TiMo₅HTe₈ [P3₁] by r2SCAN → ΔEf -0.36 eV/atom
(101̄1) PaGa₃ surface [P6₃/mmc] by r2SCAN → surface energy γ 1.25 J/m²
Zr₆RhGa [F4₁32] by OFR2 → atomic volume 20.1 Å3/atom
Na₂Ta₃Ru₈In₂Sn₅ [P4/mmm] by r²SCAN+rVV10 → atomic volume 17.8 Å3/atom
AcO [R-3m] by r²SCAN+rVV10 → bulk modulus B 87 GPa
GaAl3Te6 [P1], (100) surface by r²SCAN+rVV10 (remark: may be polar) → surface energy γ 0.50 J/m²
InAlN₂ [Cm], Zr_Al by derived from HSE06, and from a hydrogen-like model (on r²SCAN+rVV10's band mass), and from the study of a defect (r²SCAN+rVV10, against HSE06's band edges) → formation energy of the ionised zirconium dopant for a Fermi level at the conduction band edge 0.59 eV
Mg3(SO4)2(SeO4) [I41/amd] by r2SCAN → ΔEf -1.85 eV/atom
MnAl2O5 [Cc], (010) surface by r2SCAN → surface energy γ 2.08 J/m²
(100) GeSi₂O₆ surface [Pnma], against: GaAs by band alignment (HSE06, as a correction to r²SCAN) → HSE06 conduction band offset relative to GaAs 0.09 eV, valence-band discontinuity ΔEv seen by holes from GaAs (HSE06 hybrid functional) 4.48 eV, lower of the HSE06 electron and hole injection barriers from GaAs 0.09 eV
(110) Zr₂As surface [P4/nmm] by r²SCAN+rVV10 → work function 3.63 eV
(311̄) alpha-bismuth stannate surface [Cc] by r2SCAN (remark: may be polar) → surface energy γ 1.13 J/m²
NaSnP [R3̄m] by HSE06 → calculated minimum direct band gap 0.68 eV
ZnSc₃Ga₅TiO₁₅ [C2/m] by DD-RSH-CAM with spin-orbit coupling → calculated band gap 5.92 eV
RuTaO₄ [P2₁2₁2] by r2SCAN → atomic volume 11.0 Å3/atom
Ca₈PtGe₁₅O₄₀ [Cm], gap: own, wavelength: 589, thickness: 500 by r2SCAN → calculated absorption onset relative to the band gap 0.46 eV, calculated Kane energy EP of the lowest direct interband transition 0.00 eV, RI at 589 nm 1.95, Δn at 589 nm 0.106
WCrSi [I4/mmm] by PBEsol → ΔEf -0.07 eV/atom
HoCuO₂ [P2₁/c] by the study of doping limits (r²SCAN, against HSE06's band edges) → VBM-referenced Fermi energy at the hole-doping limit -0.76 eV, n-type doping limit below the conduction band minimum 2.08 eV
Ti₂V₃C₄ [C2/m] by r2SCAN → atomic volume 10.3 Å3/atom
TiFeSn [F4̄3m] by r2SCAN (remark: the magnetic order is undecided) → largest site-resolved magnetic moment 2.44 μB, μ0M 0.32 T, unsigned degree of spin polarisation at EF 13 %, energy of the lowest non-ferromagnetic order relative to the ferromagnetic state 5 meV per magnetic atom
MoIn₂₆P₂₇ [F4̄3m] by r²SCAN+rVV10 → ΔEf -0.31 eV/atom
Mn₃ZnN antiperovskite by r2SCAN → magnetic moment per atom 0.00 μB per atom
Sc₇SnN₇ [P4/mmm] by PBEsol → mass per unit volume 4.82 g/cm³, energy above the convex hull of competing phases 78 meV per atom, DOS at EF 0.10 per eV per atom
copper niobate [I222] by r²SCAN+U → mass per unit volume 5.36 g/cm³, energy above the convex hull of competing phases 26 meV per atom; vs experiment: CuNb2O6 (phase not stated): density 5.6 g/cm³
Bi₂OSe₂ [P4/nmm] by r²SCAN+D4 → G-modulus 24 GPa, tensile modulus 63 GPa
tungsten trioxide [P2₁/c] by r²SCAN+U → atomic volume 16.6 Å3/atom; vs experiment: WO3 (P4/nmm): volume 13.83 Å³/atom (diffraction)
(100) Pb₁₅CrS₃₂ surface [I4] by r2SCAN (remark: perhaps lowered by a distortion) → surface energy γ 0.42 J/m²
disilicon dinitride oxide [Pbcn] by r2SCAN → magnetic moment per atom 0.00 μB per atom
(001) TlAg₃₁S₁₆ surface [Imm2], alternative termination by r2SCAN → surface energy γ 0.31 J/m²
Rb3InSb2 [Ibam] by r²SCAN+rVV10 → atomic volume 42.5 Å3/atom
(110) AlTa₂O₆ surface [P4₂/mnm] by r2SCAN → r2SCAN energy change on adsorption of H₂ without dissociation -0.19 eV
Mn₃Ge₅ [P4̄n2] by r2SCAN → atomic volume 15.1 Å3/atom